ε-Zn(OH)2: theory against experiment

Density. Calculations give 3.21 g/cm³ with r²SCAN+rVV10, 3.15 g/cm³ with r²SCAN, 3.05 g/cm³ with PBE, 3.2 g/cm³ with r²SCAN+D4 and 3.21 g/cm³ with HSE06+D3. Measurements give 3.1 g/cm³, 3.053 g/cm³ (orthorhombic, 298 K) and 3.082 g/cm³.

Formation energy. Calculations give -1.298 eV/atom with r²SCAN+rVV10, -1.264 eV/atom with HSE06+D3, -1.202 eV/atom with PBE, -1.298 eV/atom with r²SCAN+D4 and -1.281 eV/atom with r²SCAN. Experiment gives -153.5 kcal/mol, or -1.331 eV/atom (formation enthalpy, I, 298 K, stable form), -644 kJ/mol, or -1.33 eV/atom (formation enthalpy, orthorhombic) and -639.06 kJ/mol, or -1.3247 eV/atom (formation enthalpy, epsilon).

Volume. Calculations give 10.29 Å³/atom with HSE06+D3, 10.33 Å³/atom with r²SCAN+D4, 10.87 Å³/atom with the RPA on the volume (on r²SCAN's orbitals), 10.82 Å³/atom with PBE, 10.46 Å³/atom with r²SCAN and 10.28 Å³/atom with r²SCAN+rVV10. Experiment gives 10.65 Å³/atom (5 K, diffraction), 10.72 Å³/atom (298 K, diffraction), 10.66 Å³/atom (120 K, diffraction) and 10.65 Å³/atom (50 K, diffraction).